Calculated properties

[r2SCAN] AuVS2 (R-3m): volume = 17.1 A^3/atom; vs measured: AuVS2 (P63/mmc): volume 16.49 Å³/atom (diffraction)
[HSE06] CrAlF6 (P4/mmm), 120° spin-spiral state: magnetic moment per atom = 0.00 μB per atom